DFT results

Crystal; Space group; Case; experiment; Method; Result
AgMn₁₂Se₁₂At; R3; -; -; hybrid DFT (HSE06); volume 27 Å³ per atom
Sr4O3; Pm-3m; -; -; r²SCAN+rVV10; formation energy -2.5 eV per atom
K2NaNbF6; I4/m; -; -; DFT (r2SCAN); formation energy -3.1 eV per atom
SnTe; P2₁3; -; SnTe (Fm-3m): band gap = 0.18 eV; hybrid DFT (HSE06); calculated band gap 1.2 eV
Li₆SrHf₂Zr₂N₈; R3̄m; -; -; DFT (r2SCAN); "density 6.25 g/cm³; energy above competing phases 6 meV/atom; cohesive energy 5.26 eV/atom"
Ba₃GaN₃; P6₃/m; -; -; DFT (r2SCAN); formation energy -0.7 eV per atom
SiO₂; Ia3̄d; -; SiO2 (P42/mnm): optical gap = 8.75 eV (single crystal, 290 K, optical absorption threshold); hybrid DFT (HSE06); calculated least direct gap 7.61 eV
Hg₃Zn₂Be₅Te₁₀; C222; start: HSE06; -; G0W0@HSE06 (with r²SCAN's spin-orbit coupling added); "least direct gap by G0W0 from HSE06 with spin-orbit coupling 2.24 eV; excess of the least direct gap over the band gap by G0W0 from HSE06 with spin-orbit coupling 0.05 eV"
Ti₁₇S₂₀; R3m; -; -; DFT (r2SCAN); volume 16 Å³ per atom
Be₂BPN₄; Pc; -; -; DFT (r2SCAN); "shear modulus 239 GPa; Young's modulus 555 GPa"
D023 MnPd₃; -; -; -; DFT (r2SCAN); mean energy of a set of vacancies 1.40 eV
La₁₆Au₂₄Al₇At; Cm; -; -; DFT (r2SCAN); magnetic moment 0.0 μB per atom